We ran HSE06 on CaPtBi2 (#187) and found that its volume is 29 Å³/atom.
When germanium(IV) sulfide (#33) is calculated with PET-MAD-S 1.6 (machine-learned potential), the volume is 24 Å³/atom. In the lab, GeS2 (I-42d) shows a volume of 22.88 Å³/atom (diffraction).
We ran optB88-vdW on ordered Sn3.5Si2.5C (#160) and found that its volume is 25 Å³/atom.
When Fe2Ga2Ge (#164) is calculated with r²SCAN (remark: not the ground state), the volume is 15 Å³/atom.
We ran r²SCAN on ilmenite-type CuVO3 (#148) and found that its volume is 10 Å³/atom.
When K2HgSnSe4 (I-42m) (+3% biaxial strain in the (001) plane) is calculated with r²SCAN, the volume is 31 Å³/atom. Experiment gives unstrained K2HgSnSe4 (I-42m) a volume of 28.27 Å³/atom (diffraction).
We ran r²SCAN on antiperovskite Ba3SnO (#221) and found that its volume is 33 Å³/atom. Measurements on it find a volume of 32.34 Å³/atom (diffraction).
When tantalum(V) oxide (#12) (under 12 GPa) is calculated with r²SCAN, the volume is 13 Å³/atom. When Ta2O5 (Pmmm) at ambient pressure is measured, the volume is 12.73 Å³/atom (diffraction).
When NiCuTe (#216) ((001) biaxial strain, ε = -3%) is calculated with rMS-RPBEl, the volume is 16 Å³/atom.
We ran LDA on CaAlInO4 (#11) and found that its volume is 12 Å³/atom.
We ran MACE-MPA-0+D3(BJ) (machine-learned potential) on chalcopyrite-type zinc silicon diphosphide ((001) biaxial strain, ε = +1.5%) and found that its volume is 19 Å³/atom.
When nickel monoxide (#166) (-0.75% uniaxial deformation along [11-20]) is calculated with HSE06, the volume is 9 Å³/atom. As measured, unstrained NiO (Fm-3m) has a volume of 9.08 Å³/atom (diffraction).
We ran r²SCAN on Sr8IrRu3 (#221) and found that its volume is 31 Å³/atom.
When LiCd2InTe2Se2 (#42) is calculated with N12, the volume is 30 Å³/atom.
We ran GGA-PBEsol on Ti4GePN2 (#187) and found that its volume is 12 Å³/atom.
We ran PET-OMAD-S (machine-learned potential) on Pb3Se4 (#12) and found that its volume is 30 Å³/atom.
We ran SCAN on MgLa2Y (#99) and found that its volume is 32 Å³/atom.
We ran GGA-PBEsol on Zr4CSb2P (P-3m1) and found that its volume is 19 Å³/atom.
When Al2B4As3P3 (Cm) is calculated with r²SCAN, the volume is 15 Å³/atom.
We ran r²SCAN on ordered MgSi0.5Sn0.5 (#139) and found that its volume is 20 Å³/atom.
We ran SG4 on Ca2SrMg (#65) and found that its volume is 39 Å³/atom.
We ran PET-OMat-S (machine-learned potential) on BeCdZn2Te4 (#115) and found that its volume is 29 Å³/atom.
We ran rVV10 on Ca2Al2S2Se3 (#164) and found that its volume is 25 Å³/atom.
We ran PET-MAD-S 1.6+D3(BJ) (machine-learned potential) on InAl3Sb4 (R3m) and found that its volume is 30 Å³/atom.